r²SCAN predicts that Zn3LaSi2 (P6/mmm, #191) (remark: doubtful: it includes the strain energy of another functional's geometry) has a formation energy from the elements of -0.17 eV atom⁻¹.

GGA-PBE predicts that Al2LuYO6 (P21/c, #14) (remark: doubtful: it includes the strain energy of another functional's geometry) has a formation energy from the elements of -3.04 eV atom⁻¹.

GGA-PBE gives lead hafnate (P4mm, #99) a formation energy from the elements of -2.49 eV atom⁻¹.

PET-OMAD-S (machine-learned potential) predicts that Mo2Si3Ge (Amm2) has a formation energy from the elements of -0.49 eV atom⁻¹.

GGA-PBE predicts that HfZrCuP (P21/m) has a formation energy from the elements of -0.82 eV atom⁻¹.

r²SCAN predicts that RuPdSi2 (P21) has a formation energy from the elements of -0.55 eV atom⁻¹.

vdW-DF2 gives WPtSe4 (P2/m, #10) a formation energy from the elements of -0.18 eV atom⁻¹.

optB86b-vdW predicts that Cd6B2C3O3 (Pmm2) (remark: doubtful: it includes the strain energy of another functional's geometry) has a formation energy from the elements of -0.01 eV atom⁻¹.

GGA-PBE gives ordered HfS1.5Te0.5 (P3m1, #156) (remark: doubtful: it includes the strain energy of another functional's geometry) a formation energy from the elements of -1.37 eV atom⁻¹.

SevenNet-l3i5 (machine-learned potential) predicts that PdNi3Si4 (Pmc21) has a formation energy from the elements of -0.50 eV atom⁻¹.

GGA-PBEsol predicts that B1 hafnium nitride has a formation energy from the elements of -1.88 eV atom⁻¹. In experiments on it, the formation enthalpy is -374 kJ/mol, or -1.938 eV/atom (298 K).

GGA-PBEsol predicts that a 2D slab of copper indium sulfide (remark: doubtful: it includes the strain energy of another functional's geometry) has a formation energy from the elements of -0.24 eV atom⁻¹.

SevenNet-l3i5+D3(BJ) (machine-learned potential) gives LiSbO2 (R-3m, #166) a formation energy from the elements of -1.36 eV atom⁻¹.

MACE-MPA-0 (machine-learned potential) predicts that NbTaY3La3Se14 (P1, #1) has a formation energy from the elements of -1.47 eV atom⁻¹.

r²SCAN predicts that TiSi3O8 (I-42d, #122) (I212121 order) has a formation energy from the elements of -3.05 eV atom⁻¹.

GGA-PBE predicts that AlGa2ScO6 (Cm, #8) has a formation energy from the elements of -2.54 eV atom⁻¹.

GGA-PBEsol predicts that KScHf2O6 (Amm2) has a formation energy from the elements of -3.18 eV atom⁻¹.

GGA-PBE predicts that lithium scandate (P-6m2, #187) has a formation energy from the elements of -2.92 eV atom⁻¹.

GGA-PBEsol predicts that Ni2PtCo (Cmmm, #65) has a formation energy from the elements of -0.02 eV atom⁻¹.

revTPSS predicts that Ta2NbCrV2C4 (Pm) (remark: doubtful) has a formation energy from the elements of -0.49 eV atom⁻¹.

MACE-MPA-0+D3(BJ) (machine-learned potential) predicts that GaSe (P-6m2) has a formation energy from the elements of -0.60 eV atom⁻¹. Experimentally, it has a formation enthalpy of -159 kJ/mol (298 K).

r²SCAN gives cubic perovskite LAO a formation energy from the elements of -3.62 eV atom⁻¹. As measured, La2Al2O6 (R-3c) has a formation enthalpy of -3588 kJ/mol (298 K).

GGA-PBE predicts that HfSi7C8 (P3m1, #156) (remark: doubtful: it includes the strain energy of another functional's geometry) has a formation energy from the elements of -0.18 eV atom⁻¹.

vdW-DF2 gives MgCu3O4 (P-43m) (remark: doubtful: it includes the strain energy of another functional's geometry) a formation energy from the elements of -1.22 eV atom⁻¹.